crystal  symmetry  system  method  remark  result  measured
MoSnLi2O6  R-3  -  PBEsol+U  -  elastic stiffness constant C33 210.0 GPa; elastic stiffness constant C44 88.57 GPa  -
AlN  P-6m2  -  rev-vdW-DF2  -  elastic stiffness constant C33 40.57 GPa; elastic stiffness constant C44 36.59 GPa  -
MgSiNSb  P3m1  -  RPBE  -  elastic stiffness constant C33 95.34 GPa; elastic stiffness constant C44 15.19 GPa  -
HfSi3C4  P3m1  -  GFN1-xTB (tight binding)  -  elastic stiffness constant C33 323.2 GPa; elastic stiffness constant C44 3.37 GPa; ν_H 0.390  -
MoSiAs  P4/nmm  -  r2SCAN meta-GGA  -  elastic stiffness constant C33 285.6 GPa; elastic stiffness constant C44 90.51 GPa; ν_H 0.271; v_L (polycrystal) 6.363 km/s; polycrystalline shear wave velocity 3.569 km/s; Debye temperature from elastic wave velocities 475.6 K  -
HP3-SiS2  -  -  DFT-LDA  -  elastic stiffness constant C33 66.77 GPa; elastic stiffness constant C44 45.65 GPa  -
wurtzite MgS  P63mc  -  DFT (PBE)  -  elastic stiffness constant C33 79.83 GPa; elastic stiffness constant C44 18.70 GPa; ν_H 0.342; v_L (polycrystal) 6.319 km/s; polycrystalline shear wave velocity 3.096 km/s; Debye temperature from elastic wave velocities 363.7 K  -
TaWAl6  P4/mmm  -  DFT (PBE)  -  elastic stiffness constant C33 170.4 GPa; elastic stiffness constant C44 97.82 GPa  -
NbTaNa2O6  R3  -  DFT (PBE)  -  elastic stiffness constant C33 92.62 GPa; elastic stiffness constant C44 24.31 GPa; ν_H 0.289; v_L (polycrystal) 4.994 km/s; polycrystalline shear wave velocity 2.718 km/s; Debye temperature from elastic wave velocities 380.9 K  -
GeBi2Sb2Te7  P-3m1  -  rVV10  -  elastic stiffness constant C33 46.79 GPa; elastic stiffness constant C44 28.48 GPa  -
ScSbO4  I-4  -  revPBE+D3(BJ)-ATM  -  elastic stiffness constant C33 19.22 GPa; elastic stiffness constant C44 2.37 GPa; ν_H 0.274; v_L (polycrystal) 2.308 km/s; polycrystalline shear wave velocity 1.288 km/s; Debye temperature from elastic wave velocities 148.1 K  -
ilmenite-type SnMgO3  R-3  -  DFT (PBEsol)  -  elastic stiffness constant C33 227.0 GPa; elastic stiffness constant C44 70.84 GPa; ν_H 0.279; v_L (polycrystal) 6.748 km/s; polycrystalline shear wave velocity 3.733 km/s; Debye temperature from elastic wave velocities 551.0 K  -
ZrS2  P-3m1  at 3 GPa  GFN1-xTB (tight binding)  doubtful: it relaxed to a cell whose proportions differ from the given one's by over 8%  elastic stiffness constant C33 83.83 GPa; elastic stiffness constant C44 15.32 GPa; ν_H 0.337  -
Cd2CaAs2  P-3m1  -  DFT (PBEsol)  -  elastic stiffness constant C33 88.13 GPa; elastic stiffness constant C44 27.85 GPa; ν_H 0.264; v_L (polycrystal) 4.103 km/s; polycrystalline shear wave velocity 2.325 km/s; Debye temperature from elastic wave velocities 269.0 K  -
chalcopyrite MgSiN2  -  -  PW91  -  elastic stiffness constant C33 181.4 GPa; elastic stiffness constant C44 160.4 GPa; ν_H 0.264; v_L (polycrystal) 9.800 km/s; polycrystalline shear wave velocity 5.551 km/s; Debye temperature from elastic wave velocities 828.3 K  MgSiN2 (Pna21): Poisson's ratio 0.237 (ceramic), longitudinal speed of sound 10.33 km/s (polycrystal), transverse speed of sound 5.99 km/s (polycrystal), Debye temperature 900 K (polycrystal, from elastic constants)
AlInTi6C2  P4/mmm  -  DFT (PBEsol)  -  elastic stiffness constant C33 337.8 GPa; elastic stiffness constant C44 91.70 GPa  -